First-principles data

According to PW91, SmY (space group P63/mmc) (remark: not the ground state) has a theoretical bandgap of 0.00 eV. At the DFT (PBE) level, ScGa₂AlN₄ (space group Pm) (uniaxially strained by -2% along [010]) (remark: doubtful) shows a directionally averaged hole effective mass (harmonic mean) of 0.589 m0. At the LAK level, ordered Zr₀.₂₅Ti₀.₇₅Si₂ (space group C222) (+1.5% biaxial strain parallel to (001)) shows a N(E) within ~0.4 eV of EF of 0.332 states/eV per atom. According to PET-OMat-S (machine-learned potential), Sc2In2AlN5 (space group R3m) (+2.4% biaxial strain in the (0001) plane, other dimensions held) has a strain-induced change in total energy of 18.68 meV per atom and an avg. in-plane stress (+ = tension) of 10.25 GPa. At the DFT (PBE) level, PbSi₅Ge₆ (space group P3m1) (uniaxially strained by -1% along [0001]) shows a N(E) within ~0.4 eV of EF of 0.114 states/eV per atom, a strain-induced change in total energy of 0.829 meV per atom and a stress along the uniaxial loading direction (positive for tension) of -0.940 GPa. According to PBE+D3(BJ), B2 CsBr (remark: without LO-TO splitting) has a top zone-centre optical mode of 67 cm-1. As measured, CsBr (Pm-3m) has a highest zone-centre phonon of 76.39 cm⁻¹ (measured phonon dispersion). According to HSE06@PBE, SnHf3O8 (space group C2/m) has a theoretical min. direct gap of 4.356 eV. At the r2SCAN meta-GGA level, AlZr₂NbO₈ (space group I4̄) (uniaxially strained by -1% along [001]) shows an average electron effective mass of 1.41 m0. According to DFT-LDA, GeTiO₃ (space group Amm2) has a volume of 11.6 Å³/atom. At the SCAN level, hexagonal close-packed Al (-2.4% biaxial strain parallel to (0001)) shows a volume of 16.0 Å³/atom. In experiments on unstrained Al (Fm-3m), the volume is 16.60 Å³/atom (diffraction). At the PBE+D3(BJ) level, Hf₃PtS₈ (space group P2/m) (remark: doubtful) shows a one-third of the trace of the high-frequency dielectric tensor of 10.08 and a polarization-averaged long-wavelength refractive index of 3.175. According to DFT (PBEsol), ordered In₁.₅Ga₀.₅O₃ (space group R3) (-1.2% biaxial strain parallel to (112̄0)) (remark: doubtful) has a directionally averaged hole effective mass (harmonic mean) of 1.683 m0. At the DFT (PBEsol) level, HfTaSi (space group Amm2) (uniaxially strained by -1.5% along [010]) shows a N(E) within ~0.2 eV of EF of 0.690 states/eV per atom. According to SevenNet-0+D3(BJ) (machine-learned potential), KLiTaNbS₆ (space group R3) (remark: without LO-TO splitting) has a top zone-centre optical mode of 478 cm-1. At the DFT (PBE) level, TiNiAl₂ (space group Fm3̄m) (remark: doubtful) shows a net spin moment of 0.32 μB per atom. At the DFT (PBE) level, InGaS₃ (space group R3̄) (uniaxially strained by -0.75% along [0001]) shows an average lateral strain of 0.179 %. At the DFT (PBEsol) level, C40 CrSi₂ (uniaxially strained by +2% along [0001]) shows a strain-induced change in total energy of 5.265 meV per atom and a stress along the uniaxial loading direction (positive for tension) of 7.203 GPa. At the MACE-MPA-0+D3(BJ) (machine-learned potential) level, ordered Ga₀.₅Al₀.₅As (space group Pmn2₁) shows a bulk elastic modulus of 82 GPa. According to DFT (PBEsol), Sn₄Si₄C₅Ge₃ (space group Pm) (-0.75% biaxial strain parallel to (100)) has a N(E) within ~0.4 eV of EF of 0.157 states/eV per atom, a strain-induced change in total energy of 1.365 meV per atom and an avg. in-plane stress (+ = tension) of -1.779 GPa. At the r2SCAN meta-GGA level, C (space group Ia3̄) shows a volume of 5.6 Å³/atom. Experiment gives C (Fd-3m) a volume of 5.67 Å³/atom (293 K, diffraction). At the DFT (PBE) level, RbH (space group P6₃/mmc) shows a theoretical min. direct gap of 3.359 eV. In the lab, RbH (Fm-3m) shows a band gap of 4.91 eV (powder, optical transmission). According to DFT-LDA, Li₅PS₄Cl₂ (space group Amm2) (uniaxially strained by +1.5% along [010]) has a directionally averaged hole effective mass (harmonic mean) of 1.305 m0, a strain-induced change in total energy of 0.403 meV per atom and a stress along the uniaxial loading direction (positive for tension) of 0.588 GPa. At the r2SCAN meta-GGA level, ordered AlSb₀.₅As₀.₅ (space group P4̄m2) (at the lattice parameters of Ga₂SbAs) shows a second-order elastic constant C33 of 102.6 GPa, a second-order elastic constant C44 of 48.58 GPa, a VRH Poisson's ratio of 0.265, a longitudinal wave velocity of the polycrystalline aggregate of 5.427 km/s, a polycrystalline transverse sound velocity of 3.069 km/s and a θD from elastic constants of 344.1 K. According to r2SCAN meta-GGA, Au2In3Sn (space group R-3m) (R-3m order with 25% unlike pairs) has a N(E) within ~0.4 eV of EF of 0.327 states/eV per atom and a total energy with respect to the R3m-ordered phase of 4.433 meV per atom. At the DFT (PBEsol) level, Ag2Ni3 (space group R-3m) shows a volumetric mass density of 10.00 g/cm3, a mean nearest-neighbour distance of 2.513 Å, a unit-cell parameter a of 2.658 Å, a cell parameter along the c axis of 31.88 Å and a Ni-site bond length averaged over the 12 nearest neighbours of 2.582 Å. According to SCAN, WAg (space group R-3m) (remark: doubtful: it includes the strain energy of another functional's geometry) has an E − E(Cmmm) of -46.55 meV per atom. At the DFT (PBE) level, SrTiO₃ (space group R3m) (at the lattice parameters of BaTiO₃) shows an average electron effective mass of 2.55 m0. As measured, SrTiO3 (Pm-3m) has an electron mass of 1.8 mₑ (roughly, a density-of-states mass, at light doping, below 9 K, from the electronic specific heat, on Nb-doped single crystals). At the DFT (PBE) level, chalcopyrite CuAlTe₂ shows a theoretical bandgap of 1.01 eV. Measurements on it find a band gap of 2.06 eV. According to DFT (PBEsol), a 2D sheet of Sb₂O₂ClBr (uniaxial ΔL/L0 = +2.4% along the in-plane direction orthogonal to a shortest lattice vector) has an in-plane lateral strain of -1.106 %. At the r2SCAN meta-GGA level, Hg (space group P6/mmm) shows a volume of 27.4 Å³/atom. Measurements on Hg (P21/c) find a volume of 45.13 Å³/atom (diffraction). At the PBE+U level, CaNi2O3 (space group Immm) shows a formation energy per atom of -1.88 eV/atom. At the PBE+U level, RbCoGaF6 (space group Imma) shows a maximum atom-resolved spin moment of 2.790 μB.